DFT results

## L12 Cu₃Pd (Pm-3m)
r2SCAN+rVV10 results
remark: doubtful
mean Fermi velocity: 6.735 10⁵ m/s

## MgZnAsCl (P3m1), under 4.5 GPa
LDA results
volume: 20.7 Å³ per atom

## AlB₃As₄ (Imm2)
GFN1-xTB (tight binding) results
remark: doubtful: it relaxed to a cell whose proportions differ from the given one's by over 8%
volume: 16.7 Å³ per atom

## Se (P3₁21), (0001)-plane biaxial strain: -0.75%
HSE06 results
theoretical smallest direct gap: 1.068 eV
experimental value: unstrained Se (P3221): smallest direct gap = 1.95 eV (at an unstated temperature)

## AlGaN₂ (P3m1), (11-20)-plane biaxial strain: -2%
r²SCAN results
volume: 10.6 Å³ per atom

## GeSi₃ (R3m)
PBE results
remark: without LO-TO splitting
highest zone-center phonon: 482 cm⁻¹
experimental value: Si0.75Ge0.25 (diamond-type random alloy, Fd-3m): highest zone-centre phonon = 502 cm⁻¹ (film, 300 K, Raman scattering)

## HfZr₄O₁₀ (I4/mmm), (001)-plane biaxial strain: -2.25%
PBEsol results
theoretical smallest direct gap: 3.552 eV

## hexagonal close-packed Ni
WC results
density of states within about 0.2 eV of the Fermi level: 2.050 states/eV per atom
mean Fermi velocity: 1.961 10⁵ m/s
spin polarisation near the Fermi level: -83.58 %
largest spin moment on one atom: 0.698 μB
experimental value: Ni (Fm-3m): ordered moment = 0.62 μB (for Ni, neutron scattering)

## Sn₂SSe (P4/mmm), -1.6% strain applied along the [100] axis
PBEsol results
theoretical band gap: 0.00 eV

## MgZnSe₂ (R3m), (0001)-plane biaxial strain: +0.75%
LDA results
strain normal to the (0001) plane: -0.565 %

## GeSi₂N₄ (Cc), -1% strain applied along the [001] axis
PBE+D3(BJ) results
remark: doubtful
hole mass (harmonic mean over directions): 1.301 m_e

## PbSi6C7 (I-4m2)
PET-OMat-S (machine-learned potential) results
bulk modulus: 185 GPa

## InScAl₂O₆ (P2₁/c)
SevenNet-0+D3(BJ) (machine-learned potential) results
formation energy: -2.72 eV per atom

## HfZrTi2Se8 (Pmm2), +5.4% shear strain between [100] and [010]
PET-MAD-S 1.6+D3(BJ) (machine-learned potential) results
energy relative to the unstrained cell: 7.282 meV/atom
shear stress: 1.757 GPa

## MgZn₂O₃ (Imm2), (001)-plane biaxial strain: +1%
SevenNet-l3i5 (machine-learned potential) results
volume: 12.4 Å³ per atom

## Ti₃Co₂Ni₂Si₅ (Pmm2), (001)-plane biaxial strain: +2%
WC results
density of states within about 0.4 eV of the Fermi level: 0.441 states/eV per atom